Calculated properties

DFT (r2SCAN) predicts that SiC: 4H-SiC with 1 C and 2 N added, structure f96e6e has an energy difference ΔE with respect to the starting configuration of -2.56 eV.
LDA against the same mixture predicts that Ba2O5Sc2 (space group No. 46) (compare: mixture) has a LDA decomposition energy (compound minus competing-phase mixture) of 41 meV per atom.
VASP (PBEsol with hybrid band edges) gives Zn-doped GaAs (10^19.35 cm⁻³) grown at 800 °C with an anion share of 0.55 a log10 of the hole concentration in cm⁻³ of 19.35, a compensating charge density (log10 of the value in cm⁻³) of 16.2 and a thermodynamic supersaturation of -0.272 eV.
hybrid DFT (HSE06) gives CuI3Pb (space group No. 12) a computed electronic band gap of 2.50 eV.
VASP (PBEsol with hybrid band edges) gives ZnTe with 5% MgTe, doped with 10^19.55 cm⁻³ P, grown at 1000 °C with anion share 0.45 a log10 of the hole concentration in cm⁻³ of 19.53, a compensating charge density (log10 of the value in cm⁻³) of 18.1 and a thermodynamic supersaturation of 0.222 eV.
DFT (r2SCAN) predicts that a neutral Zn monovacancy (V_Zn) in K2O4SiZn (space group No. 82) (Zn-rich) has an E_f of 6.59 eV.
r2SCAN+rVV10 predicts that BiPtYb (space group No. 216) has a formation energy from the elements of -0.97 eV atom⁻¹.
DFT (r2SCAN) gives molybdenum borocarbide (space group No. 63) a mass density of 8.63 g/cc, an energy relative to competing phases of 63 meV per atom, a cohesive energy of 6.55 eV atom⁻¹ and a density of states at the Fermi level of 0.36 per eV per atom. Experimentally, it has a density of 8.74 g/cm³ (from unit cell).
DFT (r2SCAN) gives Ge3PrRh (space group No. 107) a mass density of 7.83 g/cc, an energy relative to competing phases of -21 meV per atom and a density of states at the Fermi level of 0.31 per eV per atom.
r2SCAN+rVV10 gives the (100) surface of Ba2ThC6 (space group C2/c) a work function φ of 3.58 eV.
DFT (r2SCAN) gives the (001) surface plane of Mg4PdPt4 (space group No. 139) a work function φ of 5.26 eV.
r2SCAN+rVV10 predicts that the (01-11) surface plane of N2TeTh2 (space group No. 164) has an E_surf of 0.87 J/m2.
r2SCAN+rVV10 gives Al4As3S2Tl (space group No. 115) a formation energy from the elements of -0.73 eV atom⁻¹.
DFT (r2SCAN) predicts that AgCdInS3 (space group No. 160) has a net magnetic moment μ of 0.00 μ_B/atom.
VASP (PBE) predicts that ⅔ F + ⅓ H on Si(111) at +1% strain has an energy change upon grafting of -0.582 eV per site, an ionisation potential of 5.96 eV and an EA of 5.45 eV.
DFT (r2SCAN) gives calcium nitride bromide (space group No. 166) a mass density of 3.54 g/cc and an energy relative to competing phases of -125 meV per atom.
r2SCAN+rVV10 predicts that gold(I) iodide (space group No. 138) has a volume per atom of 31.9 Å³/atom. In the lab, it shows a volume of 32.48 Å³/atom (diffraction).
DFT (PBE) gives KPt2 (space group No. 191) a largest atomic magnetic moment of 0.37 μ_B, a spontaneous magnetization of 0.12 T, a Fermi-level spin polarization magnitude of 48 % and a min(E_non-FM) − EFM of -0.1 meV per magnetic atom.
r2SCAN+rVV10 predicts that mercury (space group No. 225) has a net magnetic moment μ of 0.00 μ_B/atom.
DFT (r2SCAN) predicts that BaGe2Rh2 (space group No. 139) has a volume per atom of 21.4 Å³/atom.
VASP (PBEsol) predicts that GaSb with 40% AlSb, doped with 10^19.1 cm⁻³ Ge, grown at 520 °C with anion share 0 and 10^−3 bar of hydrogen, annealed at 350 °C has a log10 of the hole concentration in cm⁻³ of 19.10, a log10 concentration at the solubility limit (at./cm³) of 20.39 and a thermodynamic supersaturation of -0.420 eV.
r2SCAN+rVV10 gives the (110) surface plane of RhTeY (space group No. 216) an E_surf of 1.20 J/m2.
hybrid DFT (HSE06) gives anatase TiO2 (space group I41/amd) a computed electronic band gap of 3.64 eV. In the lab, TiO2 (I41/amd) shows a band gap of 3.2 eV (anatase, bulk value).
DFT (r2SCAN) predicts that half-Heusler BiMgNi has a mass density of 8.14 g/cc, an energy relative to competing phases of -22 meV per atom, a cohesive energy of 3.09 eV atom⁻¹ and a density of states at the Fermi level of 0.48 per eV per atom.
DFT (r2SCAN) predicts that the (10-1) surface plane of PtSi51 (space group No. 1) has an E_surf of 1.57 J/m2.
r2SCAN+rVV10 gives Br2Ca2O2Zn (space group No. 139) a formation energy from the elements of -2.37 eV atom⁻¹.
Quantum ESPRESSO (PBE, charged gate) gives H|Si2|CH3 at −2.5% strain with 12×10¹² holes per cm² a gate bias of -0.898 V and a capacitance-equivalent thickness t_CET of 1.71 nm.
DFT (r2SCAN) gives Ca2MgO6Te (space group No. 2) a mass density of 4.19 g/cc, an energy relative to competing phases of 65 meV per atom and a cohesive energy of 5.00 eV atom⁻¹.
hybrid DFT (HSE06) gives Ba2ClP (space group No. 166) a computed electronic band gap of 1.83 eV.
DFT (r2SCAN) predicts that CaNd8S9F8 (space group P4/nmm) has a mass density of 5.67 g/cc and an energy relative to competing phases of 10 meV per atom.
Our DFT code (PBEsol) gives GaN: GaN with 1 In, 2 N and 1 Si added, and 2 Ga removed, in charge state +1, structure 060c6f an energy difference ΔE with respect to the starting configuration of -0.22 eV.
hybrid DFT (HSE06) predicts that SiTe6Zn4 (space group No. 21) has a computed lowest direct bandgap of 1.99 eV.